Computed values

triclinic SbI3Br2Cl6 in P-1, no. 2
functional: r2SCAN+D3(BJ)
remark: without LO-TO splitting
highest Γ-point phonon frequency: 356 1/cm

zinc-blende GaSb in F-43m, no. 216, -1% (001) biaxial strain
functional: DFT (PBEsol)
remark: without LO-TO splitting
highest Γ-point phonon frequency: 223 1/cm
lab value: unstrained GaSb (zinc blende, F-43m): highest zone-centre phonon 225.6 cm⁻¹ (Raman scattering)

trigonal ordered In0.25Ga0.75P0.5As0.5 in P3m1, no. 156, at 4 GPa
functional: DFT-LDA
remark: without LO-TO splitting
highest Γ-point phonon frequency: 393 1/cm

orthorhombic ordered GaP0.25As0.25Sb0.5 in Pmm2, no. 25
functional: DFT (PBEsol)
remark: without LO-TO splitting
highest Γ-point phonon frequency: 320 1/cm

tetragonal BiMn2 in P4/nmm, no. 129
functional: SevenNet-l3i5 (machine-learned potential)
remark: not the ground state; without LO-TO splitting
highest Γ-point phonon frequency: 206 1/cm

orthorhombic Cu5Au3 in Cmmm, no. 65, ε_biax = +2.4% in the (001) plane, all other strains zero
functional: DFT (PBEsol)
remark: without LO-TO splitting
highest Γ-point phonon frequency: 187 1/cm

spinel In2CdO4 in Fd-3m, no. 227, +1% (110) biaxial strain
functional: r2SCAN meta-GGA
remark: without LO-TO splitting
highest Γ-point phonon frequency: 593 1/cm

orthorhombic ordered Cs2AuSb0.5As0.5 in Amm2, no. 38
functional: r2SCAN meta-GGA
remark: without LO-TO splitting
highest Γ-point phonon frequency: 201 1/cm

trigonal Ga5InAs3Sb3 in P3m1, no. 156, +1.6% (0001) biaxial strain
functional: N12
remark: without LO-TO splitting
highest Γ-point phonon frequency: 254 1/cm

HfZr2Rh6Ga3 in Immm
functional: SevenNet-0 (machine-learned potential)
remark: without LO-TO splitting
highest Γ-point phonon frequency: 182 1/cm

monoclinic ordered Sc0.25Ga0.25Al0.5N in P2/m, no. 10
functional: PET-OMAD-S (machine-learned potential)
remark: without LO-TO splitting
highest Γ-point phonon frequency: 688 1/cm

monoclinic Al2CaO4 in P21/m, no. 11, -0.8% (001) biaxial strain
functional: rigid-ion Morse (force field)
remark: without LO-TO splitting
highest Γ-point phonon frequency: 857 1/cm